DFT results

At the r2SCAN level, ordered Cs₀.₅K₂.₅P (P3m1, No. 156) (keeping the RbK₅P₂ lattice) (remark: doubtful) shows a hole mass (harmonic mean over directions) of 2.072 m_e.
At the r²SCAN+D3(BJ) level, MoAu₂ (Immm, No. 71) (keeping the MoPd₂ lattice) shows a density of states within about 0.2 eV of the Fermi level of 0.983 states/eV per atom and a mean Fermi velocity of 3.496 10⁵ m/s.
At the PBEsol level, CrVNbN₃ (I4mm, No. 107) (keeping the CrTiNbN₃ lattice) (remark: doubtful) shows a theoretical band gap of 0.00 eV.
When C10H15N3O8 (P1) is measured, the volume is 8.78 Å³/atom (291 K, diffraction). At the vdW-DF2 level, C₁₀H₁₅N₃O₈ (P1, No. 1) shows a volume of 8.9 Å³/atom.
At the r2SCAN level, MoMn₃Se₄ (P-43m, No. 215) (remark: doubtful) shows an energy of formation of -0.66 eV/atom.
According to CAM-B3LYP, Ag2CdSiSTe3 (Cm) (Cm order with 67% unlike pairs) has a theoretical band gap of 3.72 eV.
According to HSE06, CoMn (P4/mmm, No. 123) (keeping the IrMn lattice) has a density of states within about 0.4 eV of the Fermi level of 0.357 states/eV per atom, a spin polarisation near the Fermi level of 3.52 % and a largest spin moment on one atom of 4.480 μB.
According to MACE-MPA-0 (machine-learned potential), Pb₂CoPO₆ (Fm-3m, No. 225) has a volume of 11.5 Å³/atom.
At the TM level, CoNi₅ (P-62m, No. 189) (biaxial ε∥ = +1%, (0001) plane) shows a density of states within about 0.2 eV of the Fermi level of 1.494 states/eV per atom, a spin polarisation near the Fermi level of -79.21 % and a largest spin moment on one atom of 1.871 μB.
At the PBEsol level, MgHg₃S₂Se₂ (R3m, No. 160) (remark: doubtful) shows a lattice constant c of 41.22 Å.
At the revTPSS level, MgAu2Ga (Fm-3m) (on the lattice of MgAu2Al) shows a density of states within about 0.2 eV of the Fermi level of 0.274 states/eV per atom.
At the r²SCAN+rVV10 level, BaIn2SnO6 (R-3) (remark: doubtful: it includes the strain energy of another functional's geometry) shows an energy of formation of -2.17 eV/atom.
At the r2SCAN level, BaGa₂HfO₆ (R-3, No. 148) shows a hole mass (harmonic mean over directions) of 1.808 m_e, a shear modulus (Hill average) of 48.18 GPa, a Young's modulus (Hill average) of 126.2 GPa, an elastic constant C11 of 244.3 GPa and an elastic constant C12 of 94.08 GPa.
At the TASK level, Al5P2AsSb2 (Imm2) (at 1.5 GPa) shows a hole mass (harmonic mean over directions) of 0.300 m_e.
According to PBEsol, InVO₄ (I4₁/a, No. 88) (remark: doubtful) has a hole mass (harmonic mean over directions) of 1.860 m_e.
At the r²SCAN+rVV10 level, C₂₂H₂₄S₂ (P-1, No. 2) shows a mean electron mass of 3.29 m_e.
According to PBEsol, HfZrTi₆Mn₄ (I4/mmm, No. 139) (pressure: 10 GPa) has a volume of 14.0 Å³/atom.
At the MS1 level, MgTaCo₂ (Fm-3m, No. 225) shows a volume of 13.5 Å³/atom.
At the PET-OMat-S (machine-learned potential) level, SbTeSe₃ (P2₁/m, No. 11) (pressure: 4.5 GPa) shows a volume of 25.6 Å³/atom.
At the LDA level, BaSnBi2 (Cmcm) (+3% biaxial strain in the (100) plane) shows a density of states within about 0.2 eV of the Fermi level of 0.491 states/eV per atom.
According to HISS, FeNb2Se6 (C2/m) has a theoretical band gap of 0.00 eV.
At the HSE06 level, ScPt2Cd (P4/mmm) shows a density of states within about 0.2 eV of the Fermi level of 0.208 states/eV per atom and a mean Fermi velocity of 10.06 10⁵ m/s.
According to MACE-MPA-0 (machine-learned potential), AgCuTeO₄ (I-4, No. 82) (remark: doubtful: it relaxed to a cell whose proportions differ from the given one's by over 8%) has a lowest optical phonon at the zone centre (negative if imaginary) of -29.29 cm⁻¹.
At the r2SCAN level, Pb₂FeAsO₆ (Fm-3m, No. 225) (remark: not the ground state) shows a mean electron mass of 0.61 m_e.